Na2GeO3 (space group Cmc21) by DFT-PBEsol -> ρ 3.306 g cm⁻³, mean nearest-neighbour distance 1.933 angstrom, cell parameter a 10.88 angstrom, lattice constant b 6.262 angstrom, cell length c 4.912 angstrom, average Na-site bond length (4 nearest neighbors) 2.342 angstrom; vs measured: density = 3.31 g/cm³ (295 K), a = 10.85, b = 6.21, c = 4.91 Å (diffraction, on the paper's own axes)